{"compound": "La2PdCu3", "space_group": "Fmmm, #69", "method": "DFT-r2SCAN", "ρph(300 K) along the best-conducting direction (r2SCAN) [μΩ cm]": 31.79, "resistivity anisotropy ρ_max/ρ_min (r2SCAN)": 1.50, "r2SCAN electron-phonon resistivity at 77 K in the Ziman approximation [μΩ cm]": 7.70, "r2SCAN relative temperature coefficient of the electron-phonon resistivity, d(ln ρ)/dT, at 300 K [% per K]": 0.343, "electron transport lifetime τtr at 300 K (Drude model, r2SCAN) [fs]": 7.2, "unscreened plasma frequency ωp from the r²SCAN functional [eV]": 4.33}
{"compound": "A-site-ordered perovskite YCu3Mn4O12", "space_group": "Im-3", "method": "r2SCAN+U", "remark": "without scattering by electrons or spins; metallic, and in good metals electrons carry most of the heat; the lattice part leaves out scattering by electrons, so may be too high", "BTE-calculated LTC along the a axis at 300 K using r2SCAN+U [W/m·K]": 10.24, "b-axis lattice thermal conductivity κl at T = 300 K from Boltzmann transport theory at the r²SCAN+U level [W/m·K]": 10.24, "phonon thermal conductivity in the c direction at 300 K from the BTE with r2SCAN+U force constants [W/m·K]": 10.24, "lattice thermal conductivity along the most conductive direction at 300 K (BTE, r2SCAN+U) [W/m·K]": 10.24, "orientation-averaged κph at 300 K with all elements monoisotopic (Boltzmann transport, r2SCAN with a Hubbard U correction) [W/m·K]": 10.31}
{"compound": "Na6Ba2Mg", "space_group": "C2/m, #12", "method": "DFT-r2SCAN", "crystallographic density Dx [g/cc]": 1.93, "energy above the convex hull of competing phases [meV/atom]": 50, "E_coh [eV per atom]": 1.34, "DOS at EF [per eV per atom]": 0.51}
{"compound": "As16S17", "space_group": "P1", "method": "r2SCAN+rVV10", "crystallographic density Dx [g/cc]": 3.36, "energy above the convex hull of competing phases [meV/atom]": 26, "E_coh [eV per atom]": 3.21}
{"compound": "3C-SrIrO3", "system": "(101) surface plane", "method": "DFT-r2SCAN", "surface energy [J m⁻²]": 1.30}
{"compound": "Sc2CoAgSn2", "space_group": "P3m1, #156", "method": "r2SCAN+rVV10", "shear modulus [GPa]": 45, "Young's modulus (Y) [GPa]": 115}
{"compound": "NdGeSi", "space_group": "Imma, #74", "method": "r2SCAN, from the optical spectrum", "plasma frequency of the Drude term [eV]": 5.11}
{"compound": "AlTaO4", "space_group": "C2/m, #12", "system": "temperature: 300", "method": "Boltzmann equation in r2SCAN", "orientation-averaged phonon thermal conductivity at 300 K from r²SCAN Boltzmann transport calculations [W/m·K]": 17.53, "κ_lat along the lowest-conductivity axis (T = 300 K, BTE, r²SCAN) [W/m·K]": 14.54, "highest-to-lowest directional ratio of lattice thermal conductivity κl at 300 K obtained by solving the BTE with r2SCAN force constants": 1.58, "mode-averaged phonon linewidth normalized by frequency at 300 K with the r2SCAN meta-GGA [%]": 1.4, "relative coherence contribution to the lattice thermal conductivity at 300 K (BTE, r2SCAN) [%]": 1.75, "expt.": "thermal conductivity = 3.9 W/(m K) (polycrystal, 94.5% dense, 298 K, laser flash with DSC heat capacity)"}
{"compound": "tetragonal GeS2", "space_group": "I-42d", "method": "DFT-PBEsol", "heat of formation [eV per atom]": -0.33, "expt.": "GeS2 (phase not stated): formation enthalpy = -125.4 kJ/mol (298 K)"}
{"compound": "spinel CuRh2S4", "method": "isotropic Eliashberg theory in PBEsol", "superconducting Tc within the isotropic approximation to Eliashberg theory [K]": 3.3, "expt.": "superconducting temperature = 4.8 K"}
{"compound": "Ti4SiN3", "space_group": "P6_3/mmc, #194", "method": "r2SCAN, from the optical spectrum", "plasma frequency of the Drude term [eV]": 4.32}
{"compound": "Bi3Cu2Sb3O14", "space_group": "R-3m", "method": "DFT-r2SCAN", "remark": "with spin-orbit coupling", "energy above the convex hull of competing phases [meV/atom]": 61}
{"compound": "NbMo3", "space_group": "Fm-3m, #225", "method": "DFT-r2SCAN", "heat of formation [eV per atom]": -0.09}
{"compound": "Sr2Al6O11", "space_group": "Pnnm", "method": "the Bethe-Salpeter equation (on r2SCAN's bands)", "Bethe-Salpeter binding energy Eb of the first singlet exciton [eV]": 0.543, "singlet–triplet exchange splitting of the lowest exciton [meV]": 35.2, "E(first non-dark singlet) − E(S1) [meV]": 0.000, "splitting between the lowest singlet and the lowest bright exciton [meV]": 284}
{"compound": "Lu2Se3", "space_group": "Fddd, #70", "method": "G0W0 with spin-orbit coupling", "calculated band gap [eV]": 2.51}
{"compound": "Cu5Ag4", "space_group": "I4/mmm, #139", "method": "Meep, on r2SCAN", "WGP extinction ratio at 248 nm [dB]": 16.8, "transmission of the wire grid at 248 nm [%]": 41}
{"compound": "Na2ZrSe3", "space_group": "C2/m, #12", "method": "DFT-HSE06", "κph(300 K) along a from HSE06 Boltzmann transport calculations [W/m·K]": 1.58, "κL along b at 300 K (BTE, HSE06) [W/m·K]": 1.31, "lattice thermal conductivity along the c axis at 300 K (BTE, HSE06) [W/m·K]": 0.94, "phonon mean free path at which the normalized cumulative κL reaches 0.5 (BTE with HSE06, T = 300 K) [nm]": 13.4, "orientation-averaged phonon thermal conductivity at 300 K excluding phonon-isotope scattering (BTE with the HSE06 hybrid functional) [W/m·K]": 1.26, "τ_4ph⁻¹/τ_tot⁻¹ for heat-carrying phonons at T = 300 K (HSE06, Boltzmann equation) [%]": 11.4}
{"compound": "Tl2Ca3I8", "space_group": "R-3m, #166", "method": "r2SCAN+rVV10", "heat of formation [eV per atom]": -1.48}
{"compound": "Mg2In2TeS4", "space_group": "P-3m1, #164", "method": "Boltzmann equation in r2SCAN+rVV10", "relative coherence contribution to the lattice thermal conductivity at 300 K (BTE, r2SCAN) [%]": 2.36, "mean relative phonon linewidth at 300 K (BTE, r2SCAN) [%]": 2.61}
{"compound": "Ag2MgSiO4", "space_group": "I-4, #82", "method": "r2SCAN+rVV10", "calculated band gap [eV]": 1.14}
{"compound": "huntite-type YGa3(BO3)4", "method": "DD-r2SCANH with spin-orbit coupling", "calculated band gap [eV]": 8.45}
{"compound": "Sc2AlSi2", "space_group": "P4/mbm", "system": "(100) surface", "method": "r2SCAN+rVV10", "surface energy [J m⁻²]": 1.58}
{"compound": "Sr2CoTeO6", "space_group": "R-3", "method": "r2SCAN+U, with HSE06's ε∞", "highest zone-centre vibrational frequency including the LO shift [cm⁻¹]": 745, "dielectric factor 1/ε∞ − 1/ε0 in the Fröhlich coupling": 0.199}
{"compound": "LiBi3O6", "space_group": "R3, #146", "method": "r2SCANh", "remark": "without LO-TO splitting", "top zone-centre optical mode [cm⁻¹]": 599}